Computed values

[TM] CuMoF6 (P63/mmc): D(E) averaged from about 0.4 eV below to about 0.4 eV above EF = 0.426 states/eV per atom, spin polarisation near the Fermi level = 86.31 %, highest spin moment of any atom = 0.821 μ_B
[OFR2] Al2Ga2N3As (P3m1), ε_[0001] = -1.2%, uniaxial: volume per atom = 13.3 A^3/atom
[optPBE-vdW] V4Pt3Co (P4/mmm): D(E) averaged from about 0.2 eV below to about 0.2 eV above EF = 1.430 states/eV per atom
[BEEF-vdW] Sr2NiTeO6 (Immm), up-up-down magnetic order: magnetization M = 0.07 μB per atom
[mBEEF] C10H10I2N2Pd (C2/m) (remark: doubtful: it includes the strain energy of another functional's geometry): formation enthalpy = -0.11 eV/atom
[r2SCAN+rVV10] PdCu6Al7 (P2/m): formation enthalpy = -0.29 eV/atom
[MACE-MPA-0 (machine-learned potential)] MgPd6Ga (P4/mmm): K0 = 122 GPa
[Stillinger-Weber (force field)] CdZn6Se7 (R3m): elastic modulus C44 = 24.43 GPa, Poisson's ratio from the Hill-averaged bulk and shear moduli = 0.303, longitudinal wave velocity of the polycrystalline aggregate = 4.332 km s⁻¹, polycrystalline transverse sound velocity = 2.305 km s⁻¹, Debye temperature from elastic constants = 267.9 K
[DFT-LDA] Zr6C (P-31m): elastic modulus C33 = 179.8 GPa, elastic modulus C44 = 37.77 GPa, Poisson's ratio from the Hill-averaged bulk and shear moduli = 0.329, longitudinal wave velocity of the polycrystalline aggregate = 5.090 km s⁻¹, polycrystalline transverse sound velocity = 2.569 km s⁻¹, Debye temperature from elastic constants = 316.4 K
[r²SCAN] Pb4STe3 (R-3m), -1.5% biaxial strain in the (0001) plane: direction-averaged hole mass mh (harmonic mean) = 0.144 mₑ, E(ε) − E(0) = 3.180 meV per atom, average in-plane normal stress (+ tensile, − compressive) = -1.040 GPa
[DFT-LDA] BI3 (P63/m): volume per atom = 33.7 A^3/atom [measured: volume = 38.96 Å³/atom (diffraction)]
[r²SCAN] BaCaTi2O6 (Amm2): effective mass of electrons = 0.73 mₑ